Simulation summary

crystal	symmetry	case	theory	remark	result	observed
MgCsH3	R-3m, no. 166	Mg-site Na (site 1 of 2), 8.33% Na	DD-r²SCANH	-	maximum site-projected spin moment 0.042 μB	-
barium manganese tetrafluoride	Cmc21, no. 36	-	r2SCAN	not the ground state	maximum site-projected spin moment 4.381 μB	ordered moment = 4.8 μB (for Mn, neutron diffraction)
MnNaCs2H6(11-20) surface	P-3m1, no. 164	12.4 Å film	r²SCAN+rVV10	-	maximum site-projected spin moment 1.717 μB	-
grattarolaite (Fe3PO7)	R3m, no. 160	-	LDA	not the ground state	maximum site-projected spin moment 4.158 μB	ordered moment = 4.3 μB (rhombohedral, non-centrosymmetric, powder, for Fe)
Rb3Mn2Br7	I4/mmm	-	r2SCAN	not the ground state	maximum site-projected spin moment 4.617 μB	-
V5Ba5O14	P-3m1, no. 164	-	HSE06	doubtful	maximum site-projected spin moment 2.242 μB	-
kieserite-type H2MnSeO5	-	-	PBEsol	not the ground state	maximum site-projected spin moment 4.206 μB	-
manganese(II) carbonate	P2/c, no. 13	-	r²SCAN+rVV10	not the ground state	maximum site-projected spin moment 4.405 μB	MnCO3 (calcite, R-3c): ordered moment = 5 μB (for Mn)
rhombohedral chromium trichloride	R-3, no. 148	sheet, 1 layer	HSE06	-	maximum site-projected spin moment 2.777 μB	-
Ge2N2O	Cmc21, no. 36	Ge-site Re, 25% Re	HSE06	doubtful: two programs disagree under PBEsol	maximum site-projected spin moment 0.479 μB	-
CsK2CoO2	I4/mmm	Ba substituting for Cs, 1 in 5	PBEsol	-	maximum site-projected spin moment 1.613 μB	-
ilmenite-type sodium manganese trichloride(10-11) surface	-	21.6 Å film	HSE06	-	maximum site-projected spin moment 4.626 μB	-
ferrous sulphate(100) surface	Pmn21, no. 31	11.9 Å film	r2SCAN	not the ground state; doubtful: the result may have an error that comes from the set-up or the analysis	maximum site-projected spin moment 3.528 μB	-
Zn4Sn8Cd4O15N	Cm, no. 8	-	r²SCAN+rVV10	doubtful: the moment doesn't fit the electron count, so bands are partly filled on this k-mesh	maximum site-projected spin moment 0.116 μB	-
La2FeSnO6	R-3	(11-20) surface, 5.8 Å film	PBEsol	not the ground state	maximum site-projected spin moment 3.301 μB	-
CrSc2F8	C2/m, no. 12	-	r²SCAN+SOC	-	maximum site-projected spin moment 3.754 μB; highest atom-resolved orbital moment m_L in absolute value 0.034 μB	-
delafossite silver aluminum oxide	R-3m, no. 166	Ag-site Ta, 1 in 7	r²SCAN+rVV10	doubtful: differences from other cells or methods may come from unequal k-meshes, smearings or other settings	maximum site-projected spin moment 0.652 μB	-
Cr2Ag2SiS6	C2/m, no. 12	-	PBEsol	not the ground state	maximum site-projected spin moment 2.688 μB	-
H8CdCuO4Cl4	P-1, no. 2	Cl-site Br (2-fold site), 1 in 12	LDA	-	maximum site-projected spin moment 0.502 μB	-
β-MnO2	P42/mnm	-	HSEsol	-	maximum site-projected spin moment 2.509 μB	ordered moment = 2.34 μB (for Mn)
cubic perovskite potassium vanadium trifluoride	-	-	PBEsol+U	not the ground state	maximum site-projected spin moment 2.739 μB	-
CaMn6As4	P-6m2	-	LDA	not the ground state; doubtful: the result may owe much to the strain of another method's geometry	maximum site-projected spin moment 3.289 μB	-
CrZnScO4	Imma, no. 74	-	PBEsol+SOC	-	maximum site-projected spin moment 2.688 μB; highest atom-resolved orbital moment m_L in absolute value 0.034 μB	-
Cu3P2O8	R3, no. 146	-	LDA	not the ground state	maximum site-projected spin moment 0.000 μB	Cu3P2O8 (P-1): ordered moment = 0.68 μB (for Cu)
TaCoBaO5(110) surface	C2/c, no. 15	10.6 Å film	r2SCAN	-	maximum site-projected spin moment 2.819 μB	-
ReTl2Cl2Br4(110) surface	C2/m, no. 12	11.5 Å film	SCAN+rVV10	not the ground state	maximum site-projected spin moment 2.395 μB	-
CrNaK2F6(110) surface	Fm-3m, no. 225	5.8 Å film	r²SCAN+rVV10	-	maximum site-projected spin moment 2.499 μB	-
TlGdSe2(11-20) surface	R-3m, no. 166	8.3 Å film	HSEsol	-	maximum site-projected spin moment 6.900 μB	-
MnCd2SbO6	C2/m, no. 12	-	r2SCAN	not the ground state	maximum site-projected spin moment 3.463 μB	-
MnCa2Br6	C2/m, no. 12	-	LDA	-	maximum site-projected spin moment 4.321 μB	-
CrLi2F6	P42/mnm, no. 136	-	r²SCAN+rVV10	-	maximum site-projected spin moment 1.724 μB	-
Mn2PbI6	C2/m, no. 12	sheet, 1 layer	LDA	-	maximum site-projected spin moment 4.312 μB	-